Simulation summary

| formula | space group | case | functional | remark | result | experimental value |
|---|---|---|---|---|---|---|
| NbMo | Amm2 | - | HSE06 | - | electronic density of states near the Fermi level (within about 0.2 eV) 0.543 states/eV per atom | - |
| VWB2 | Amm2 | at a pressure of 10 GPa | HSE06 | - | electronic density of states near the Fermi level (within about 0.2 eV) 0.325 states/eV per atom; mean Fermi velocity ⟨vF⟩ 6.271 10⁵ m/s | - |
| NbAl2Mn3 | P4/mmm | at the lattice parameters of HfAl2Mn3 | LDA (VWN) | - | computed band gap 0.0 eV | - |
| strontium indium oxide | Fd-3m | - | LDA | doubtful: it includes the strain energy of another functional's geometry | formation enthalpy -2.3 eV per atom | - |
| TiZn2Sb | I-4m2 | - | r2SCAN | - | ρ0λ within the basal plane 14.75 10⁻¹⁶ Ω m²; product of resistivity and electron mean free path along the c direction 20.55 10⁻¹⁶ Ω m² | - |
| Ti3TaNb2W3Al3 | Imm2 | (001) plane strained biaxially by +1% | PET-OMat-S+D3(BJ) (machine-learned potential) | - | E(ε) − E(0) 1.464 meV atom⁻¹; half-trace of the in-plane stress tensor (compression negative) 1.503 GPa | - |
| Mn2CoGa | F-43m | - | WC | doubtful: the run may have ended in a false, metastable or unconverged electronic or spin state | net magnetic moment μ 1.8 μB per atom | net moment 0.512 μB/atom (at 2 K, by magnetometry, on a single crystal) |
| LaAgO2 | P63/mmc | - | r2SCAN+D3(BJ)-ATM | - | formation enthalpy -2.4 eV per atom | - |
| CaAlF6 | Fm-3m | - | PBEsol | - | bulk modulus B0 60 GPa | - |
| ordered Pd2Ge0.5Si0.5 | P4mm | - | PBEsol | - | bulk modulus B0 179 GPa | - |
| Ba3Pd3Zn3CdSi2 | Cm | - | PBEsol | - | bulk modulus B0 56 GPa | - |
| Mg2YPt2 | I4/mmm | - | PBEsol | without LO-TO splitting | highest-frequency Γ mode without LO–TO splitting 362 cm^-1 | - |
| K4ZnNiSe4 | C2/m | - | r2SCAN | - | formation enthalpy -1.0 eV per atom | - |
| HgCd4Se4Te | Imm2 | on the lattice of HgZn4Se4Te | HSE06 | - | average nearest-neighbour interatomic distance 2.533 Å; mean Cd-site bond distance (CN = 4) 2.553 Å | - |
| Y3PdAg2 | P4/mmm | at a pressure of 1 GPa | PBEsol | - | electronic density of states near the Fermi level (within about 0.2 eV) 0.719 states/eV per atom | - |
| ScVSi | P4/nmm | - | PBEsol | - | computed band gap 0.0 eV | - |